Calculated properties

PBE+U run on CrHfMn2O6 in Pmm2 finished: largest on-site spin moment = 4.610 Bohr magnetons
DFT (PBE) run on Rb5CuSe3 in P-62m, +3% biaxial strain in the (11-20) plane, other dimensions held (remark: doubtful: the gap is so narrow that the bands may be inverted) finished: directionally averaged hole effective mass (harmonic mean) = 2.876 m₀
DFT (PBEsol) run on half-Heusler AuMgSn, uniaxial [110] strain of -1.2% finished: ρ = 8.577 g/cm3, average nearest-neighbor distance ⟨d_NN⟩ = 2.769 Å, minimum first-shell distance around Sn = 2.771 Å, d_max from Sn to its first coordination shell = 2.780 Å, average lateral strain = 0.374 %
revPBE run on Mn2Ti2VZn3 in Amm2 (remark: doubtful) finished: DOS within ~0.2 eV of E_F = 0.728 states/eV per atom, electron spin polarization in an energy window around E_F = 11.70 %, largest on-site spin moment = 2.360 Bohr magnetons
DFT (PBEsol) run on BSb, two-dimensional crystal finished: average in-plane Young's modulus of the sheet = 88.94 N/m
CHGNet 0.3.0 (machine-learned potential) run on Pt2Si in I4/mmm, uniaxial [100] strain of +1.2% finished: mean atomic volume = 15.8 Å^3/atom; vs observed: unstrained Pt2Si (I4/mmm): volume 15.49 Å³/atom (diffraction)
MACE-MPA-0 (machine-learned potential) run on N2TaW in Pmm2, +0.5% biaxial strain parallel to (010) finished: lowest optical phonon frequency at Γ (imaginary shown as negative) = 116.0 1/cm
DFT (PBE) run on AgAuPt2 in Pmm2, keeping the Ni2AuAg lattice finished: DOS within ~0.2 eV of E_F = 0.458 states/eV per atom, mean Fermi speed = 6.404 10⁵ m/s